First-principles data

Within rVV10, YZnSbS (space group R-3m) is found to have a formation enthalpy of -1.09 eV atom⁻¹. h-BN (space group P6_3/mmc, No. 194) ([1-100], [0001] shear strain component = +4.5%) was studied in DFT-LDA (remark: doubtful: the differences between the cells may be largely numerical noise or rounding; without LO-TO splitting), where its highest-frequency Γ mode without LO–TO splitting equals 1387 cm-1. As measured, unstrained BN (hexagonal, AA' stacking, P63/mmc) has a highest zone-centre phonon of 1366 cm⁻¹ (Raman spectroscopy).